Calculated properties

Formula; Space group; Case; Theory; Result; measured
Ag3CuAu2Sn2; Pm; -; PBEsol; density of states within about 0.2 eV of the Fermi level 0.273 states/eV per atom; -
TaCoCr; P3m1; -; MACE-MPA-0 (machine-learned potential); formation energy 0.15 eV per atom; -
NbCo2Ni; P4/mmm; using the NbCo2Al cell parameters; PBE; net magnetic moment 0.83 μB per atom; -
TiVCo2Si2; Pmn21; -1.5% biaxial strain in the (001) plane; r2SCAN; volume 12.0 Å³ per atom; -
WO3; Pm-3m; -; SevenNet-l3i5 (machine-learned potential); volume 14.4 Å³ per atom; WO3 (P21/c): volume 13.22 Å³/atom (diffraction)
Mg3NiAs2O9; C2/m; -; r2SCAN; net magnetic moment 0.00 μB per atom; -
Pt10Tl2AsP; Pmmm; -1.6% uniaxial deformation along [100]; revPBE; calculated band gap 0.00 eV; -
AlB2; P6/mmm; -4.5% (0001) biaxial strain; PBEsol; strain normal to the (0001) plane 0.931 %; -
Na4CaCS; P-6m2; -; SevenNet-l3i5 (machine-learned potential); "shear modulus (Hill average) 5.93 GPa; Young's modulus (Hill average) 16.79 GPa; elastic constant C11 45.91 GPa; elastic constant C12 41.75 GPa; elastic constant C13 17.58 GPa; elastic constant C33 55.07 GPa"; -
ZnMgSSe; P3m1; under an applied pressure of 1.5 GPa; PBEsol; volume 22.0 Å³ per atom; -
SrTiO3; R3m; -; MACE-MPA-0+D3(BJ) (machine-learned potential); volume 12.1 Å³ per atom; SrTiO3 (Pm-3m): volume 11.85 Å³/atom (diffraction)
Sn2GeSiO8; C2; -0.75% (100) biaxial strain; PBEsol; mean electron effective mass 0.46 electron masses; -
VCo2Ge; Fm-3m; at 4 GPa; PBEsol; "lattice constant a 5.658 Å; density 8.853 g/cm³; mean distance to the nearest neighbour 2.450 Å; shortest distance from Ge to its first shell of neighbours 2.450 Å; longest distance from Ge to its first shell of neighbours 2.450 Å; change in volume -1.708 %"; -
Mo3ReS5Se3; P3m1; (0001) plane strained biaxially by +1.6%, remaining dimensions unchanged; LAK; net magnetic moment 0.08 μB per atom; -
Ga3PAsSb; P3m1; -; PET-OMat-S (machine-learned potential); bulk modulus 55 GPa; -
TiTaSiGe; Pmmm; -2% (010) biaxial strain; LDA (VWN); density of states within about 0.2 eV of the Fermi level 0.459 states/eV per atom; -
GaBN2; P3m1; -; r2SCAN; "lattice constant a 2.886 Å; lattice constant c 14.37 Å; density 5.218 g/cm³; mean distance to the nearest neighbour 1.668 Å; shortest distance from B to its first shell of neighbours 1.501 Å; longest distance from B to its first shell of neighbours 1.534 Å"; -
cubic AlAs; -; [110], [001] shear strain component = +4.5%; GFN1-xTB (tight binding); "energy relative to the unstrained cell 5.193 meV/atom; shear stress 1.708 GPa"; -
PbSnO3; Pm-3m; using the BaSnO3 cell parameters; PBEsol; bulk modulus 118 GPa; -
Ga2B2N3Sb; Pmm2; -; PBE+D3(BJ); formation energy -0.18 eV per atom; -
Li2TaNbO6; R3; -; HSE06@PBE; calculated band gap 5.51 eV; -
InB3Al2N6; P3m1; -; PET-OMAD-S (machine-learned potential); bulk modulus 224 GPa; -
InGaO3; R-3; +1% (0001) biaxial strain; PBEsol; "hole mass (harmonic mean over directions) 1.952 m_e; energy relative to the unstrained cell 2.410 meV/atom; mean in-plane stress, positive in tension 3.660 GPa"; -
Li3Ag3I5Br; P3m1; -; PBEsol; calculated band gap 1.38 eV; -
alpha-quartz SiO2; P3121; +0.75% biaxial strain in the (0001) plane; HSE06+D3(BJ); calculated smallest direct gap 7.697 eV; unstrained SiO2 (P42/mnm): optical gap 8.75 eV (single crystal, 290 K, optical absorption threshold)
orthorhombic BaBr2; Pnma; -; PBEsol; mean electron effective mass 0.65 electron masses; -
HfZrTi2S8; P422; -; PBEsol; "lattice constant a 6.185 Å; lattice constant c 5.939 Å; density 4.545 g/cm³; mean distance to the nearest neighbour 2.376 Å"; -
TaW3Ag; Cm; -; SCAN; density of states within about 0.2 eV of the Fermi level 0.613 states/eV per atom; -
Mg3Hg5O8; Pm; -; MACE-MPA-0 (machine-learned potential); formation energy -1.21 eV per atom; -
LaCo4Si12; Im-3; -; PBE; volume 15.7 Å³ per atom; -
W2MoReSe8; Pm; -; PBE+D3(BJ); volume 20.3 Å³ per atom; -
AlIn3PAs3; Pm; at 1.5 GPa; HSE06+D3(BJ); calculated smallest direct gap 1.142 eV; -